Computed values

IrBa<sub>2</sub>O<sub>4</sub> (001) surface (No. 139), thickness t = 6.5 Å / DFT-LDA / surface energy γ: 0.58 J m⁻²
Hf<sub>2</sub>CN (010) surface (No. 59), thickness t = 9.2 Å / PW91 / electronic density of states near the Fermi level (within about 0.2 eV): 0.148 states/eV per atom
L12 CuAu<sub>3</sub>, Zn at the Cu position, substituted fraction x = 1/8 / r²SCAN / substitution energy: -0.44 eV
HgBaO<sub>2</sub> (No. 166) / GGA-PBE / mean atomic volume: 25.0 Å3/atom; vs lab value: HgBaO2 (P6322): volume 20.59 Å³/atom (diffraction)
cubic palladium disulfide / r²SCAN / D<sub>calc</sub>: 5.447 g/cm³ / ⟨d<sub>NN</sub>⟩: 2.188 Å / unit cell dimension a: 5.925 Å / average distance between S and its 4 nearest neighbours: 2.394 Å; vs lab value: PdS2 (orthorhombic, Pbca): density 4.71 g/cm³
hexagonal close-packed nickel (10-10) surface, thickness t = 6.4 Å / GGA-PBEsol / electronic density of states near the Fermi level (within about 0.2 eV): 1.956 states/eV per atom / spin polarization P close to the Fermi level: -83.99 % / highest spin moment of any atom: 0.701 Bohr magnetons
TiGeO<sub>4</sub> (010) surface (No. 65), thickness t = 9.6 Å / GGA-PBEsol / calculated band-gap energy: 0.74 eV
copper (001) surface (No. 225), thickness t = 5.4 Å / GGA-PBEsol / surface energy γ: 1.79 J m⁻²; vs lab value: Cu (Fm-3m): mean surface energy 1.725 J/m² (crystal-vapour)